DFT results

r2SCAN gives tetragonal CoB (cobalt monoboride) [I4₁/amd] ((001)-plane biaxial strain: -0.5%) a volume per atom of 7.6 Å³/atom. Experiment gives unstrained CoB (Pnma) a volume of 7.86 Å³/atom (diffraction).

optB88-vdW gives TiVCu [Cmmm] (on the lattice of HfTiCu) a N(E) within ~0.2 eV of E_F of 1.385 states/eV per atom, a spin polarization ratio near the Fermi energy of 29.87 % and a largest local spin magnetic moment μ_spin of 0.941 μB.

PBEsol gives monoclinic IrCo₂Ni₈ [C2/m] ([010] axis strained uniaxially by -3%) an a-axis lattice constant of 12.82 angstrom, a cell parameter along the b axis of 3.388 angstrom, a cell length c of 5.612 angstrom, a volumetric mass density of 11.00 g/cm³, a mean distance to the closest neighbouring atom of 2.431 angstrom and a minimum first-shell distance around Ni of 2.420 angstrom.

PET-OMat-S (machine-learned potential) predicts that tetragonal SrPtSn₂Ge [I4mm] (in the SrNiSn₂Ge lattice) has a bulk modulus B_0 of 86 GPa.

r2SCAN+D3(BJ)-ATM gives triclinic C₃H₆N₈ [P1̄] (P = 3 GPa) a direction-averaged hole mass m_h (harmonic mean) of 3.137 m_0.

r2SCAN predicts that tetragonal Ir₃Pt₅ [P4/mmm] has a volume per atom of 14.9 Å³/atom.

PET-OMat-S (machine-learned potential) gives orthorhombic HfTi₃Si₂ [Fmm2] (remark: without LO-TO splitting) an ω_max(Γ) of 405 cm⁻¹.

PET-OMat-S (machine-learned potential) gives Cr4AlGa [Cmmm] an E_form of -0.08 eV per atom.

PET-OMat-S (machine-learned potential) predicts that MgCd2Te3 [Cm] (Cm order) has a total energy with respect to the Cc-ordered phase of 0.311 meV/atom.

PBEsol predicts that B20 MnSi [P213] (+1.5% uniaxial strain along [001]) has a volumetric mass density of 6.069 g/cm³, a mean distance to the closest neighbouring atom of 2.272 angstrom, a minimum first-shell distance around Mn of 2.272 angstrom, a maximum distance from Mn to its first-shell neighbors of 2.779 angstrom and an average strain perpendicular to the loading direction of -0.334 %. As measured, unstrained MnSi (cubic, P213) has a density of 5.9 g/cm³.

HISS+SOC predicts that L12 TiIr3 [Pm-3m] (at 2 GPa) has a volume per atom of 13.9 Å³/atom. In experiments on TiIr3 (Pm-3m) at ambient pressure, the volume is 14.36 Å³/atom (diffraction).

BEEF-vdW predicts that Co2Ni3Pd3 [P2/m] (+2% uniaxial strain along [010]) has a N(E) within ~0.2 eV of E_F of 1.152 states/eV per atom, a spin polarization ratio near the Fermi energy of -74.59 % and a largest local spin magnetic moment μ_spin of 1.858 μB.